DFT results

AgZnSbO4 [I-4]
functional: SevenNet-0 (machine-learned potential)
bulk modulus B$_0$: 42 GPa

Cu2 Ni5 V1 [I4/mmm, No. 139]
functional: DFT-LDA
remark: doubtful: it includes the strain energy of another functional's geometry
formation enthalpy: -0.13 eV per atom

Co2 Mo2 Nb3 [R-3m, No. 166]
functional: BEEF-vdW
computed energy band gap: 0.00 eV

SnO2 [Fd-3m]
functional: GGA-PBEsol
volume per atom: 14.9 A^3/atom
measured: SnO2 (P42/mnm): volume = 11.91 Å³/atom (diffraction)

Br2 I2 K2 Te1 [Amm2, No. 38]
functional: HSE
computed energy band gap: 2.43 eV

B1 Ru1 [P-6m2, No. 187]
functional: SCAN
volume per atom: 10.0 A^3/atom

Ag1 Cl6 Cu1 [R-3, No. 148]
functional: PBEsol+DMFT
maximum long-time d-shell magnetic moment in the paramagnetic phase: 0.004 Bohr magnetons
largest instantaneous d-shell moment m$_{inst}$: 0.293 Bohr magnetons

Ag1 Cu6 [R-3m, No. 166]
functional: GGA-PBEsol
density of states within about 0.2 eV of the Fermi energy: 0.308 states/eV per atom

Ti2CoCu [I4/mmm]
functional: r²SCAN
remark: doubtful
formation enthalpy: -0.08 eV per atom

Ba1 Mo2 O8 Pb1 [I-4, No. 82]
functional: GGA-PBEsol
direction-averaged hole mass m$_h$ (harmonic mean): 2.469 m_0

As4 Ga1 In5 P2 [P4mm, No. 99], 4.5 GPa
functional: MS0
density of states within about 0.4 eV of the Fermi energy: 0.439 states/eV per atom

cubic Cs$_2$CuSbCl$_6$
functional: GGA-PBEsol
theoretical density: 4.076 g/cm^3
average nearest-neighbor distance ⟨d$_{NN}$⟩: 2.722 Å
length of lattice vector a: 10.27 Å
mean bond length between the Sb site and its 4 nearest neighbours: 2.661 Å

Mo8 V1 [I4/mmm, No. 139], ε$_{biax}$ = +2.4% in the (001) plane
functional: DFT-LDA
volume per atom: 15.2 A^3/atom

ordered Cs$_{0.5}$K$_{1.5}$S [I-42d, No. 122]
functional: MACE-MPA-0 (machine-learned potential)
polycrystalline shear wave velocity: 1.868 km/s
θ$_D$^el: 184.5 K

Cr4 Sn1 [I4/m, No. 87]
functional: PET-OMat-S (machine-learned potential)
bulk modulus B$_0$: 201 GPa

Fe2Te [C2/m]
functional: GGA-PBEsol
computed energy band gap: 0.00 eV

YPd4Cu2Si [R-3m], -0.75% biaxial strain in the (0001) plane
functional: r2SCAN+D3(BJ)-ATM+SOC
volume per atom: 15.0 A^3/atom

Ga6 Mo1 Nb1 [P4/mmm, No. 123], constrained to the NbMoAl$_6$ lattice
functional: r2SCAN+rVV10
magnetization M: 0.10 μ_B/atom

Ir1 Pd2 [I4/mmm, No. 139]
functional: revTPSS
volume per atom: 14.4 A^3/atom

ordered Ba$_{0.5}$Sr$_{0.5}$AuSH [P4mm, No. 99]
functional: GGA-PBEsol
volume per atom: 18.8 A^3/atom

As2 Cd1 Pb1 [I-42d, No. 122]
functional: r²SCAN
formation enthalpy: -0.07 eV per atom

Mg1 Zr7 [Immm, No. 71]
functional: MACE-MPA-0 (machine-learned potential)
bulk modulus B$_0$: 80 GPa

Hf5 Te4 [I4/m, No. 87], [001], [100] shear strain component = +1.5%
functional: LDA (VWN)
density of states within about 0.2 eV of the Fermi energy: 0.561 states/eV per atom

Ga2 Sr1 [P6/mmm, No. 191], +4.5% [1-100] uniaxial strain, lateral dimensions fixed
functional: r²SCAN
remark: doubtful
minimum optical phonon frequency ω$_{min}$ at the Γ point (imaginary modes negative): 65.89 cm-1

LaYAl2O6 [Pmma], Pmma order with 33% unlike pairs
functional: TPSS
remark: doubtful: it includes the strain energy of another functional's geometry
formation enthalpy: -3.43 eV per atom

Bi1 O6 Sb1 Sr2 [R-3, No. 148], constrained to the Ca$_2$BiSbO$_6$ lattice
functional: GGA-PBEsol
optical transition energy (median): 7.045 eV

Cu2 O10 P2 U1 [C2/m, No. 12]
functional: r²SCAN
volume per atom: 13.1 A^3/atom

TiWRu3Co2Ni [I212121], at 8 GPa
functional: vdW-DF-cx
density of states within about 0.4 eV of the Fermi energy: 0.971 states/eV per atom

Ir3 Te4 [R-3m, No. 166], ε$_{biax}$ = -0.8% in the (11-20) plane
functional: GGA-PBEsol
volume per atom: 22.6 A^3/atom

TiOF [P41212], on the lattice of VOF
functional: HSE
computed energy band gap: 2.26 eV

Ge5C3 [P-43m]
functional: r²SCAN
computed energy band gap: 0.00 eV

Mg3 Pb3 S2 Se4 [P-3m1, No. 164]
functional: HSE
computed minimum direct band gap: 1.349 eV